Computed values

Sn3W(PO4)6 (space group R3) | r²SCAN | cell volume per atom: 13.8 Å3/atom
NaCaVO4 (space group Cmcm) | r²SCAN | cell volume per atom: 13.9 Å3/atom [observed: volume = 13.80 Å³/atom (diffraction)]
LaGd3Cr4O12 (space group Pm) | r2SCAN+U | cell volume per atom: 11.4 Å3/atom
Sc2AgZn3 (space group Fmmm) | r²SCAN | cell volume per atom: 17.6 Å3/atom
IrSe2Br12 (space group C2/m) | r2SCAN+rVV10 | cell volume per atom: 30.2 Å3/atom
ZrZnIn (space group Amm2) | r²SCAN | cell volume per atom: 19.7 Å3/atom
CuAl2Se3S (space group P1) | r²SCAN | cell volume per atom: 23.0 Å3/atom
LaCo8P5 (space group Pmmn) | r²SCAN | cell volume per atom: 12.2 Å3/atom [observed: volume = 12.60 Å³/atom (diffraction)]
Sc6TiIn5 (space group Cmmm) | r²SCAN | cell volume per atom: 22.1 Å3/atom
NaGa4 (space group I4/mmm) | r²SCAN | cell volume per atom: 19.6 Å3/atom [observed: volume = 20.17 Å³/atom (diffraction)]
SrEu(CN2)I2 (space group Cm) | r²SCAN | cell volume per atom: 29.1 Å3/atom
Ti4AuC2S (space group P-6m2) | r²SCAN | cell volume per atom: 13.2 Å3/atom
Hf4In2BN (space group P-3m1) | r²SCAN | cell volume per atom: 17.8 Å3/atom
Ba2Ca(PO4)2 (space group C2/m) | r²SCAN | cell volume per atom: 17.1 Å3/atom
Y2NiRh3Ge4 (space group P-4m2) | r²SCAN | cell volume per atom: 17.1 Å3/atom
SrYBr5 (space group P21/m) | r2SCAN+rVV10 | cell volume per atom: 31.9 Å3/atom
K6Pd3Br4Cl8 (space group Amm2) | r2SCAN+rVV10 | cell volume per atom: 29.3 Å3/atom
HgInAlTe2Se2 (space group P1) | r2SCAN+rVV10 | cell volume per atom: 30.2 Å3/atom
LaBe3P3 (space group Pnma) | r²SCAN | cell volume per atom: 16.4 Å3/atom
Pt2Ag4Au3 (space group P-1) | r²SCAN | cell volume per atom: 16.8 Å3/atom
Rh5IrPt6 (space group Immm) | r²SCAN | cell volume per atom: 14.5 Å3/atom
CsRbTlBi (space group Imm2) | r2SCAN+rVV10 | cell volume per atom: 43.3 Å3/atom
NiRh5Ga6 (space group C2/m) | r²SCAN | cell volume per atom: 13.3 Å3/atom
Rb2PtSeS (space group Imm2) | r2SCAN+rVV10 | cell volume per atom: 27.2 Å3/atom